DFT results

Formula  Symmetry  Case  Functional  Remark  Mean atomic volume [Å^3/atom]  measured
YRhC₂  Amm2, orthorhombic  +2% uniaxial strain along [010]  HSE06  -  13.3  -
C₂Si₃  Cm, monoclinic  -  r2SCAN  -  11.9  -
La6BiAsO12  R-3  -  r2SCAN  -  17.3  -
NiBi₂  C2/m, monoclinic  +1.6% uniaxial strain along [001]  PBEsol  -  23.1  -
Al₂TeSe₄  I4/m, tetragonal  -1% uniaxial strain along [110]  PET-OMAD-S (machine-learned potential)  -  24.8  -
Ga₂TeS₄  C2/m, monoclinic  -  r2SCAN+D3(BJ)  -  23.5  -
MgNiO₂  P4/mmm, tetragonal  -  r2SCAN  -  9.2  -
CaGa₂S₃Se  P1, triclinic  -  r2SCAN+rVV10  -  23.4  -
Ti₂RuCu  Fm-3m, cubic  -  PBEsol  -  14.1  -
Al2B3N4Sb  Imm2  -  PET-OMAD-S (machine-learned potential)  -  10.5  -
Cu₃Si  Pm-3m, cubic  -  HSE06  -  12.0  -
Y₆In₂GaP₃  C2/m, monoclinic  -0.5% biaxial strain in the (010) plane  PBEsol  -  24.5  -
K2Na2TiTe4  C222  -2% biaxial strain in the (100) plane  MACE-MPA-0+D3(BJ) (machine-learned potential)  -  35.9  -
ZrRuPdGa  F-43m, cubic  -  WC  -  15.7  -
Nb₅Fe  P4/mmm, tetragonal  -  HISS  -  17.2  -
Sc₂ZrCo₃  P4/mmm, tetragonal  -  HSEsol  -  15.9  -
ordered In₀.₇₅Al₀.₂₅N  P-43m, cubic  +2% biaxial strain in the (001) plane  r2SCAN+rVV10  -  14.2  -
ordered GaP₀.₅As₀.₅  P3m1, trigonal  -1% biaxial strain in the (0001) plane  WC  -  21.4  -
Ta₃Au₂  I4/mmm, tetragonal  -  PET-OMAD-S (machine-learned potential)  -  17.2  -
famatinite Cu3SbS4  I-42m  -  PBEsol  -  19.0  volume = 19.49 Å³/atom (diffraction)
PbCO2Cl  C2/m  +2% biaxial strain in the (010) plane  vdW-DF-C09  -  16.5  -
beta-Sn  I4₁/amd, tetragonal  +1% uniaxial strain along [001]  r2SCAN  -  27.7  unstrained Sn (I41/amd): volume = 27.05 Å³/atom (diffraction)
Zr₃Ag  Pm-3n, cubic  -  r2SCAN-L  -  21.5  Zr3Ag (P4/mmm): volume = 20.78 Å³/atom (diffraction)
B₂NAs  P-4m2, tetragonal  at 7.5 GPa  PET-MAD-S 1.6 (machine-learned potential)  -  9.3  -
V₂CuGa  P4/mmm, tetragonal  -  revTPSS  -  12.7  -
tetragonal HfO₂  -  -2.4% biaxial strain in the (100) plane  PBEsol  -  10.6  unstrained HfO2 (P21/c): volume = 11.53 Å³/atom (diffraction)
ordered AcLuTe₁.₅S₁.₅  Cm, monoclinic  -  r2SCAN+D3(BJ)-ATM  -  29.2  -
Te5Se3O16  Pm  -  HSE06+D3(BJ)  doubtful: the cell isn't fully relaxed  15.0  -
YGa₂AlAs₄  I-42m, tetragonal  -  PET-OMAD-S (machine-learned potential)  -  25.3  -
TaVSn₂  I4mm, tetragonal  at 3 GPa  MS-B86bl  -  20.1  -
InAl3Sb4  Pmm2  -1.6% uniaxial strain along [100]  r2SCAN  -  30.5  -
Mg4SSe2Te  R3m  -  r2SCAN+SOC  -  27.1  -